Calculated properties

At the PET-OMAD-S+D3(BJ) (machine-learned potential) level, PtSnTiS<sub>6</sub> (space group #146) (remark: doubtful: it relaxed to a cell whose proportions differ from the given one's by over 8%) shows a volume of 18 Å³/atom.
According to GGA-PBEsol, Mg<sub>7</sub>CdS<sub>5</sub>Se<sub>3</sub> (space group #156) has a volume of 24 Å³/atom.
At the r²SCAN level, Ag2CdGeSeTe3 (space group Ama2) shows a volume of 31 Å³/atom.
Measurements on Sc2Si2O7 (C2/m) find a volume of 11.47 Å³/atom (diffraction). At the r²SCAN level, thortveitite (Sc<sub>2</sub>Si<sub>2</sub>O<sub>7</sub>) (space group #12) shows a volume of 12 Å³/atom.
According to SevenNet-l3i5 (machine-learned potential), SrCuO2 (space group Cmmm) has a volume of 14 Å³/atom.
According to rev-vdW-DF2, Sn<sub>2</sub>Hf<sub>3</sub>S<sub>3</sub>Se<sub>7</sub> (space group #156) has a volume of 25 Å³/atom.
According to HSE, Rh<sub>6</sub>CrLa (space group #123) has a volume of 15 Å³/atom.
According to rVV10, C<sub>2</sub>H<sub>6</sub>Cl<sub>5</sub>SeTa (space group #36) (+1% (001) biaxial strain) has a volume of 17 Å³/atom.
At the MACE-MPA-0 (machine-learned potential) level, CuAgO (space group #11) shows a volume of 16 Å³/atom.
According to r2SCAN+D3(BJ), SiCl3At (space group Pmn21) has a volume of 34 Å³/atom.
According to EAM (force field), AgNiMg<sub>2</sub> (space group #225) has a volume of 18 Å³/atom.
At the r²SCAN level, Sc<sub>2</sub>GeO<sub>4</sub> (space group #227) (at 8 GPa) shows a volume of 13 Å³/atom.
At the GGA-PBEsol level, ZrVCN (space group #160) (ε_[0001] = +1%, uniaxial) shows a volume of 10 Å³/atom.
When TeO2 (P41212) is measured, the volume is 14.70 Å³/atom (diffraction). According to r2SCAN+rVV10, TeO<sub>2</sub> (space group #15) has a volume of 15 Å³/atom.
According to MACE-MPA-0 (machine-learned potential), Ga<sub>3</sub>Ru<sub>2</sub>Ti<sub>3</sub> (space group #189) has a volume of 15 Å³/atom.
According to HSE12s, SnTa<sub>4</sub>C<sub>2</sub>As (space group #187) (+2.4% (0001) biaxial strain) has a volume of 15 Å³/atom.
According to GGA-PBEsol, Sn<sub>3</sub>AuPd<sub>12</sub> (space group #123) has a volume of 16 Å³/atom.
According to r²SCAN, Y4N2STe2 (space group C2/m) (+1.6% uniaxial strain along [001]) has a volume of 24 Å³/atom.
According to AM05, kesterite ZnCu<sub>2</sub>GeS<sub>4</sub> (space group #82) has a volume of 18 Å³/atom.
At the r²SCAN level, Al<sub>5</sub>Rh<sub>2</sub>Hf (space group #8) shows a volume of 16 Å³/atom.
According to PET-OMat-S (machine-learned potential), Hf<sub>2</sub>LiCl<sub>6</sub> (space group #162) (at 2 GPa) has a volume of 21 Å³/atom.
At the r²SCAN level, Al5AsSe4 (space group Immm) shows a volume of 20 Å³/atom.
According to MACE-MPA-0 (machine-learned potential), In<sub>3</sub>PtPd<sub>2</sub>Zr<sub>3</sub> (space group #189) has a volume of 20 Å³/atom.
At the r2SCAN+rVV10 level, Zr<sub>5</sub>Se<sub>8</sub>Te<sub>2</sub> (space group #156) shows a volume of 27 Å³/atom.